Simulation summary

* trigonal Ga2AlN2P (P3m1): MACE-MPA-0 (machine-learned potential) isotropic shear modulus μ (Hill approximation) 56.54 GPa, Hill Young's modulus EH 144.2 GPa, elastic constant C11 175.3 GPa, elastic constant C12 65.47 GPa, elastic constant C13 65.73 GPa, elastic constant C33 220.2 GPa
* zinc-blende ZnS (F-43m): PBE+D3(BJ) isotropic shear modulus μ (Hill approximation) 33.02 GPa, Hill Young's modulus EH 86.56 GPa, elastic constant C11 102.5 GPa, elastic constant C12 63.07 GPa, elastic constant C44 46.64 GPa [measured: shear modulus 31.2 GPa (β), Young's modulus 75 GPa (zincblende), C11 108 GPa (cubic, single crystal, 298 K), C12 66.6 GPa (zincblende), C44 46.2 GPa (cubic ZnS structure)]
* rhombohedral InAlO3 (R3c): SevenNet-l3i5 (machine-learned potential) isotropic shear modulus μ (Hill approximation) 91.92 GPa, Hill Young's modulus EH 233.1 GPa, elastic constant C11 346.6 GPa, elastic constant C12 144.8 GPa, elastic constant C13 82.43 GPa, elastic constant C33 238.7 GPa
* tetragonal HfTiN2 (P4/mmm): SevenNet-0 (machine-learned potential) isotropic shear modulus μ (Hill approximation) 115.1 GPa, Hill Young's modulus EH 304.1 GPa, elastic constant C11 444.0 GPa, elastic constant C12 296.9 GPa, elastic constant C13 122.5 GPa, elastic constant C33 584.8 GPa
* MgGeN2 (P3m1): DFT-PBE isotropic shear modulus μ (Hill approximation) 70.13 GPa, Hill Young's modulus EH 177.8 GPa, elastic constant C11 234.3 GPa, elastic constant C12 88.35 GPa, elastic constant C13 59.21 GPa, elastic constant C33 268.1 GPa
* diamond (carbon): AM05 isotropic shear modulus μ (Hill approximation) 517.0 GPa, Hill Young's modulus EH 1112 GPa, elastic constant C11 1026 GPa, elastic constant C12 140.7 GPa, elastic constant C44 573.5 GPa [measured: shear modulus 511.1 GPa (diamond, single crystal, unrelaxed, resolved on {111}<110> slip system, from measured elastic constants), Young's modulus 1200 GPa (diamond, 298 K), C11 1100 GPa (diamond), C12 125 GPa (diamond, single crystal, 298 K, adiabatic), C44 550 GPa (diamond)]
* zinc-blende GaSb (F-43m), at 4 GPa: DFT-PBEsol isotropic shear modulus μ (Hill approximation) 33.22 GPa, Hill Young's modulus EH 86.16 GPa, elastic constant C11 100.6 GPa, elastic constant C12 55.73 GPa, elastic constant C44 43.22 GPa [measured: GaSb (F-43m) at ambient pressure: Young's modulus 85 GPa (polycrystal, 298 K), C12 40.33 GPa (single crystal, 293 K, ultrasonic); GaSb (ZnS type, F-43m) at ambient pressure: C11 88.5 GPa (single crystal, adiabatic); GaSb (cubic, F-43m) at ambient pressure: C44 43.2 GPa; GaSb (zincblende, F-43m) at ambient pressure: shear modulus 35.4 GPa (isotropic polycrystal average)]
* zincblende mercuric selenide (F-43m), constrained to the CdSe lattice: DFT-PBE isotropic shear modulus μ (Hill approximation) 12.94 GPa, Hill Young's modulus EH 35.69 GPa, elastic constant C11 57.99 GPa, elastic constant C12 44.94 GPa, elastic constant C44 20.39 GPa [measured: unstrained HgSe (F-43m): shear modulus 14.8 GPa (isotropic average of measured elastic constants), C12 44 GPa (300 K); unstrained HgSe (cubic, F-43m): C11 61 GPa; unstrained HgSe (zinc blende, F-43m): C44 22.7 GPa (292 K, ultrasound)]
* rhombohedral SnSi4CGe4 (R3m): PET-OMAD-S (machine-learned potential) isotropic shear modulus μ (Hill approximation) 35.90 GPa, Hill Young's modulus EH 93.33 GPa, elastic constant C11 117.8 GPa, elastic constant C12 54.09 GPa, elastic constant C13 48.88 GPa, elastic constant C33 166.4 GPa
* monoclinic MnCoSn2 (P2/m): MACE-MPA-0 (machine-learned potential) isotropic shear modulus μ (Hill approximation) 58.47 GPa, Hill Young's modulus EH 143.8 GPa, ν (Hill average) 0.230, longitudinal wave speed cL in a polycrystal 4.544 km s⁻¹, aggregate shear-wave velocity VS 2.692 km s⁻¹, ΘD (elastic) 338.3 K
* chalcopyrite copper gallium telluride (I-42d), constrained to the CuAlTe2 lattice: DFT-PBEsol isotropic shear modulus μ (Hill approximation) 26.79 GPa, Hill Young's modulus EH 69.23 GPa, elastic constant C11 78.97 GPa, elastic constant C12 44.19 GPa, elastic constant C13 43.94 GPa [measured: unstrained CuGaTe2 (chalcopyrite, I-42d): Young's modulus 60.4 GPa (ultrasound)]
* β-tin-type indium(III) antimonide: PET-OMat-S (machine-learned potential) isotropic shear modulus μ (Hill approximation) 23.39 GPa, Hill Young's modulus EH 60.78 GPa, E − EZB 98.36 meV per atom [measured: InSb (zincblende, F-43m): shear modulus 24.2 GPa (isotropic polycrystal average), Young's modulus 61.9 GPa (isotropic polycrystal average)]
* cubic CsRbSnCl6 (F-43m): DFT-PBE isotropic shear modulus μ (Hill approximation) 4.69 GPa, Hill Young's modulus EH 12.02 GPa, elastic constant C11 14.16 GPa, elastic constant C12 6.74 GPa, elastic constant C44 5.48 GPa
* rhombohedral Li2VNbO6 (R-3): SevenNet-0 (machine-learned potential) isotropic shear modulus μ (Hill approximation) 71.75 GPa, Hill Young's modulus EH 180.8 GPa, elastic constant C11 232.8 GPa, elastic constant C12 71.38 GPa, elastic constant C13 81.47 GPa, elastic constant C33 198.3 GPa
* trigonal YLuAl2O6 (P-3m1): MACE-MPA-0 (machine-learned potential) isotropic shear modulus μ (Hill approximation) 84.77 GPa, Hill Young's modulus EH 218.4 GPa, elastic constant C11 241.6 GPa, elastic constant C12 115.8 GPa, elastic constant C13 142.2 GPa, elastic constant C33 273.9 GPa
* antiperovskite Ca3PbO (Pm-3m): MACE-MPA-0 (machine-learned potential) isotropic shear modulus μ (Hill approximation) 40.09 GPa, Hill Young's modulus EH 96.23 GPa, elastic constant C11 94.76 GPa, elastic constant C12 32.85 GPa, elastic constant C44 47.67 GPa
* trigonal Cu2InGaO4 (P-3m1): DFT-PBEsol isotropic shear modulus μ (Hill approximation) 43.65 GPa, Hill Young's modulus EH 119.1 GPa, elastic constant C11 188.1 GPa, elastic constant C12 86.18 GPa, elastic constant C13 110.8 GPa
* zincblende magnesium selenide: DFT-PBEsol isotropic shear modulus μ (Hill approximation) 14.99 GPa, Hill Young's modulus EH 40.71 GPa, elastic constant C11 58.90 GPa, elastic constant C12 42.29 GPa, elastic constant C44 22.25 GPa
* rhombohedral PbMgSSe (R3m): PET-OMat-S (machine-learned potential) isotropic shear modulus μ (Hill approximation) 11.11 GPa, Hill Young's modulus EH 30.33 GPa, elastic constant C11 55.97 GPa, elastic constant C12 31.19 GPa, elastic constant C13 21.45 GPa, elastic constant C33 76.08 GPa
* rhombohedral Pb2Cd2SnSe5 (R3m): PET-OMAD-S (machine-learned potential) isotropic shear modulus μ (Hill approximation) 22.27 GPa, Hill Young's modulus EH 58.82 GPa, elastic constant C11 80.27 GPa, elastic constant C12 36.00 GPa, elastic constant C13 45.46 GPa, elastic constant C33 77.50 GPa
* hexagonal PbSiC2 (P-6m2): rev-vdW-DF2 isotropic shear modulus μ (Hill approximation) 23.48 GPa, Hill Young's modulus EH 62.83 GPa, elastic constant C11 279.0 GPa, elastic constant C12 170.2 GPa, elastic constant C13 7.03 GPa, elastic constant C33 24.97 GPa
* NaCl-type thallous bromide: PET-MAD-S 1.6 (machine-learned potential) isotropic shear modulus μ (Hill approximation) 5.10 GPa, Hill Young's modulus EH 14.03 GPa, elastic constant C11 42.36 GPa, elastic constant C12 6.97 GPa, elastic constant C44 1.43 GPa [measured: TlBr (Pm-3m): shear modulus 8.9 GPa, Young's modulus 23 GPa]
* SC16 GaAs (Pa-3): r²SCAN+rVV10 isotropic shear modulus μ (Hill approximation) 52.54 GPa, Hill Young's modulus EH 127.6 GPa, elastic constant C11 142.4 GPa, elastic constant C12 40.56 GPa, elastic constant C44 53.64 GPa, ν (Hill average) 0.215 [measured: GaAs (F-43m): shear modulus 46.6 GPa, Young's modulus 119 GPa (single crystal), Poisson's ratio 0.24]
* half-Heusler yttrium palladium bismuthide (F-43m): revPBE isotropic shear modulus μ (Hill approximation) 35.32 GPa, Hill Young's modulus EH 91.34 GPa, elastic constant C11 117.0 GPa, elastic constant C12 51.95 GPa, elastic constant C44 37.33 GPa, ν (Hill average) 0.293